DFT results

Task: estimate the MS2 result for Al1 As2 Ga2 P1 (space group I-4m2, #119) (at a pressure of 2 GPa).
Answer: calculated VBM–CBM gap 1.69 eV

Task: estimate the HISS result for CaSc2ZrO6 (space group R-3).
Answer: calculated VBM–CBM gap 6.78 eV

Task: estimate the r²SCAN0 result for Ba3 O1 Se2 (space group P-3m1, #164) (fixed Ba3OS2 cell).
Answer: calculated VBM–CBM gap 3.50 eV

Task: estimate the PBE0 result for AlN (space group F-43m) (at 8 GPa).
Answer: calculated VBM–CBM gap 5.33 eV
As measured, AlN (zinc blende, F-43m) at ambient pressure has a band gap of 5.34 eV (indirect).

Q: What does HSE06 give for Zr2NbCo6Sn3 (space group Immm)?
A: The calculated VBM–CBM gap is 0.00 eV.

Task: estimate the HSE06 result for Au1 Ta1 (space group Cmme, #67).
Answer: calculated VBM–CBM gap 0.00 eV

Q: What does PBEsol give for Ag2 Au1 Pd9 (space group P-3m1, #164)?
A: The calculated VBM–CBM gap is 0.00 eV.

Q: What does DD-r²SCANH give for Na2 S4 Sb1 Sc1 (space group P2/m, #10)?
A: The calculated VBM–CBM gap is 2.42 eV.

Task: estimate the DD-RSH-CAM result for Tl3TaSe4 (space group I-43m).
Answer: calculated VBM–CBM gap 2.79 eV

Q: What does LDA give for O8 Se3 Te1 (space group Ama2, #40) (-3% [010] uniaxial strain)?
A: The calculated VBM–CBM gap is 2.90 eV.

Task: estimate the optB88-vdW result for Hg3Al3S3I2Br (space group P31m).
Answer: calculated VBM–CBM gap 0.96 eV

Q: What does r²SCAN+SOC give for C2 Ta1 Ti2 V1 (space group Cm, #8)?
A: The calculated VBM–CBM gap is 0.00 eV.

Task: estimate the HSE06 result for Sc4Zr2ZnGaC2 (space group I4/mmm).
Answer: calculated VBM–CBM gap 0.00 eV

Q: What does PBEsol give for Cr1 La2 Mo1 O8 (space group C2, #5) (+1% [001] uniaxial strain)?
A: The calculated VBM–CBM gap is 0.00 eV.

Q: What does HSE06+D3(BJ) give for Sb2 Se2 Te1 (space group R3m, #160) (-0.5% [0001] uniaxial strain)?
A: The calculated VBM–CBM gap is 0.42 eV.

Task: estimate the HSE06 result for Ag4Cl3Br (space group I-42m).
Answer: calculated VBM–CBM gap 2.64 eV

Q: What does DSH give for Hg1 Se1 Te4 Zn4 (space group Cm, #8) ((001) in-plane biaxial strain of -0.75%)?
A: The calculated VBM–CBM gap is 1.59 eV.

Task: estimate the DSH result for Mg1 Te1 (space group R-3m, #166) (-2% [11-20] uniaxial strain).
Answer: calculated VBM–CBM gap 3.39 eV
Experimentally, unstrained Mg1 Te1 (F-43m) has a band gap of 3.6 eV.

Task: estimate the HSE06 result for phi-AgIn2 (space group I4/mcm) (-3% biaxial strain in the (001) plane).
Answer: calculated VBM–CBM gap 0.00 eV
As measured, unstrained AgIn2 (C16, I4/mcm) has a band gap of 0 eV (a metal, no gap).

Q: What does DD-r²SCANH give for Cd1 Ge1 S4 Sn1 Zn1 (space group Pm, #6)?
A: The calculated VBM–CBM gap is 1.54 eV.

Task: estimate the r²SCAN+rVV10 result for Pt (space group Fm-3m).
Answer: calculated VBM–CBM gap 0.00 eV
In experiments on Pt (Fm-3m), the band gap is 0 eV (a metal, no gap).

Task: estimate the DD-r²SCANH result for Ag2 Be1 S4 Si1 (space group I-4, #82) (fixed BeAg2GeS4 cell).
Answer: calculated VBM–CBM gap 3.75 eV

Task: estimate the GLLB-SC result for Ga1 In2 N3 (space group P-3m1, #164) (at a pressure of 15 GPa).
Answer: calculated VBM–CBM gap 1.73 eV

Task: estimate the OFR2 result for ordered Si1.5Ge0.5C3 (space group Cm, #8) ((100) in-plane biaxial strain of +0.75%).
Answer: calculated VBM–CBM gap 0.77 eV